Simulation summary

Crystal & Symmetry & Functional & Remark & Result & lab value \\
\hline
Rh-Co-Cu-Al compound RhCo$_{2}$CuAl$_{4}$ & R$\bar{3}$m, #166 & PET-OMat-S (machine-learned potential) & - & elastic constant C44 47.30 GPa; Poisson's ratio (Hill average) 0.346; longitudinal speed of sound in a polycrystal 5.963 km/s; transverse speed of sound in a polycrystal 2.891 km/s; elastic Debye temperature 416.2 K & - \\
Cd-Pt-Pd compound CdPtPd$_{2}$ & P4/mmm, #123 & PET-OMat-S (machine-learned potential) & - & elastic constant C44 73.71 GPa; Poisson's ratio (Hill average) 0.378; longitudinal speed of sound in a polycrystal 3.954 km/s; transverse speed of sound in a polycrystal 1.750 km/s; elastic Debye temperature 231.6 K & - \\
rock-salt HfN & Fm-3m & GGA-PBEsol & - & elastic constant C44 123.2 GPa; Poisson's ratio (Hill average) 0.257; longitudinal speed of sound in a polycrystal 6.073 km/s; transverse speed of sound in a polycrystal 3.473 km/s; elastic Debye temperature 511.7 K & C44 = 150 GPa (295 K, neutron scattering), Poisson's ratio = 0.25 (cubic), Debye temperature = 421 K (calorimetric) \\
zirconium rhenium aluminum silicide (Zr$_{3}$ReAl$_{3}$Si$_{2}$) & P$\bar{6}$2m, #189 & SevenNet-l3i5 (machine-learned potential) & - & elastic constant C44 55.14 GPa; Poisson's ratio (Hill average) 0.359; longitudinal speed of sound in a polycrystal 5.511 km/s; transverse speed of sound in a polycrystal 2.587 km/s; elastic Debye temperature 334.3 K & - \\
Pt & R$\bar{3}$m, #166 & PET-OMat-S (machine-learned potential) & - & elastic constant C44 26.59 GPa; Poisson's ratio (Hill average) 0.425; longitudinal speed of sound in a polycrystal 3.796 km/s; transverse speed of sound in a polycrystal 1.372 km/s; elastic Debye temperature 185.4 K & Pt (Fm-3m): Poisson's ratio = 0.377 (293 K), longitudinal speed of sound = 3.96 km/s (298 K), transverse speed of sound = 1730 m/s (293 K), Debye temperature = 225 K \\
LiNGeO & R$\bar{3}$, #148 & MACE-MPA-0 (machine-learned potential) & - & elastic constant C44 18.01 GPa; Poisson's ratio (Hill average) 0.350; longitudinal speed of sound in a polycrystal 4.540 km/s; transverse speed of sound in a polycrystal 2.179 km/s; elastic Debye temperature 308.2 K & - \\
Y-Co-Li compound Y$_{5}$CoLi$_{4}$ & P4/mmm, #123 & PET-OMat-S (machine-learned potential) & - & elastic constant C44 24.04 GPa; Poisson's ratio (Hill average) 0.291; longitudinal speed of sound in a polycrystal 4.046 km/s; transverse speed of sound in a polycrystal 2.198 km/s; elastic Debye temperature 252.9 K & - \\
CaGeTe$_{2}$ & P4/mmm, #123 & vdW-DF-cx & doubtful: the differences between the cells may be largely numerical noise or rounding & elastic constant C44 9.64 GPa & - \\
rock-salt ZrN & - & GGA-PBEsol & - & elastic constant C44 121.0 GPa; Poisson's ratio (Hill average) 0.253; longitudinal speed of sound in a polycrystal 8.078 km/s; transverse speed of sound in a polycrystal 4.644 km/s; elastic Debye temperature 674.3 K & C44 = 138 GPa (295 K, neutron scattering), Poisson's ratio = 0.25, Debye temperature = 515 K (B1, calorimetric, computed per mole of metal atoms only, low-temperature specific heat) \\
TaNi7 & P-6m2 & GGA-PBEsol & - & elastic constant C44 72.65 GPa; Poisson's ratio (Hill average) 0.332; longitudinal speed of sound in a polycrystal 5.682 km/s; transverse speed of sound in a polycrystal 2.848 km/s; elastic Debye temperature 425.7 K & - \\
Zr8Au2GaPd & P422 & PET-OMat-S (machine-learned potential) & - & elastic constant C44 32.01 GPa; Poisson's ratio (Hill average) 0.411; longitudinal speed of sound in a polycrystal 4.056 km/s; transverse speed of sound in a polycrystal 1.578 km/s; elastic Debye temperature 193.6 K & - \\
Fe-Pt-Pd-Ni compound Fe$_{2}$Pt$_{2}$PdNi & P4mm, #99 & EAM (force field) & - & elastic constant C44 87.39 GPa; Poisson's ratio (Hill average) 0.369; longitudinal speed of sound in a polycrystal 4.292 km/s; transverse speed of sound in a polycrystal 1.957 km/s; elastic Debye temperature 280.0 K & - \\
hcp Cu & - & EAM (force field) & - & elastic constant C44 29.24 GPa; Poisson's ratio (Hill average) 0.357; longitudinal speed of sound in a polycrystal 4.798 km/s; transverse speed of sound in a polycrystal 2.260 km/s; elastic Debye temperature 331.0 K & Cu (Fm-3m): longitudinal speed of sound = 5.01 km/s (298 K), transverse speed of sound = 2.25 km/s (torsion wave in bar), Debye temperature = 320 K (calorimetric); Cu (fcc, Fm-3m): Poisson's ratio = 0.33 (polycrystal) \\
TiCs$_{2}$ClBr$_{5}$ & I4mm, #107 & PET-OMat-S (machine-learned potential) & - & elastic constant C44 4.96 GPa; Poisson's ratio (Hill average) 0.268; longitudinal speed of sound in a polycrystal 1.885 km/s; transverse speed of sound in a polycrystal 1.061 km/s; elastic Debye temperature 105.4 K & - \\
NbCu2 & P6/mmm & MACE-MPA-0 (machine-learned potential) & - & elastic constant C44 35.48 GPa; Poisson's ratio (Hill average) 0.351; longitudinal speed of sound in a polycrystal 5.474 km/s; transverse speed of sound in a polycrystal 2.622 km/s; elastic Debye temperature 364.2 K & - \\
PbLaO$_{2}$Br & I4mm, #107 & SevenNet-l3i5+D3(BJ) (machine-learned potential) & - & elastic constant C44 12.07 GPa; Poisson's ratio (Hill average) 0.261; longitudinal speed of sound in a polycrystal 2.904 km/s; transverse speed of sound in a polycrystal 1.651 km/s; elastic Debye temperature 194.8 K & - \\
lanthanum cobalt hydride (LaCoH$_{6}$) & R$\bar{3}$m, #166 & GGA-PBEsol & - & elastic constant C44 45.26 GPa; highest zone-centre vibration of the computed cell 1928 cm⁻¹; Poisson's ratio (Hill average) 0.229; longitudinal speed of sound in a polycrystal 5.241 km/s; transverse speed of sound in a polycrystal 3.106 km/s; elastic Debye temperature 511.5 K & - \\
ordered In$_{0.2}$Al$_{0.8}$P$_{0.8}$As$_{0.2}$ & I$\bar{4}$, #82 & MACE-MPA-0 (machine-learned potential) & - & elastic constant C44 56.21 GPa; Poisson's ratio (Hill average) 0.301; Vickers hardness (empirical estimate) 6.234 GPa; longitudinal speed of sound in a polycrystal 6.791 km/s; transverse speed of sound in a polycrystal 3.624 km/s; elastic Debye temperature 428.4 K & - \\
barium aluminum tin oxide (BaAl$_{2}$SnO$_{6}$) & P4/mmm, #123 & SevenNet-0 (machine-learned potential) & - & elastic constant C44 41.64 GPa; Poisson's ratio (Hill average) 0.419 & - \\
rubidium sodium iridium fluoride (RbNaIrF$_{6}$) & P312, #149 & SevenNet-0 (machine-learned potential) & - & elastic constant C44 8.99 GPa; Poisson's ratio (Hill average) 0.335; longitudinal speed of sound in a polycrystal 2.802 km/s; transverse speed of sound in a polycrystal 1.397 km/s; elastic Debye temperature 174.7 K & - \\
niobium tin arsenide (Nb$_{6}$Sn$_{2}$As) & P$\bar{6}$2m, #189 & PET-MAD-S 1.6 (machine-learned potential) & - & elastic constant C44 74.45 GPa; Poisson's ratio (Hill average) 0.322; longitudinal speed of sound in a polycrystal 5.060 km/s; transverse speed of sound in a polycrystal 2.595 km/s; elastic Debye temperature 325.9 K & - \\
magnesium titanium boride (MgTi$_{2}$B$_{6}$) & P6/mmm, #191 & PET-OMat-S (machine-learned potential) & - & elastic constant C44 191.0 GPa; Poisson's ratio (Hill average) 0.129; longitudinal speed of sound in a polycrystal 11.45 km/s; transverse speed of sound in a polycrystal 7.475 km/s; elastic Debye temperature 1179 K & - \\
lithium cadmium aluminum telluride (LiCd$_{2}$AlTe$_{4}$) & I$\bar{4}$2m, #121 & MACE-MPA-0+D3(BJ) (machine-learned potential) & - & elastic constant C44 18.84 GPa; Poisson's ratio (Hill average) 0.345; longitudinal speed of sound in a polycrystal 3.142 km/s; transverse speed of sound in a polycrystal 1.529 km/s; elastic Debye temperature 161.2 K & - \\
hafnium zirconium nitride (Hf$_{2}$ZrN$_{2}$) & R3m, #160 & PET-OMat-S (machine-learned potential) & - & elastic constant C44 93.63 GPa; Poisson's ratio (Hill average) 0.262; longitudinal speed of sound in a polycrystal 5.434 km/s; transverse speed of sound in a polycrystal 3.084 km/s; elastic Debye temperature 421.9 K & - \\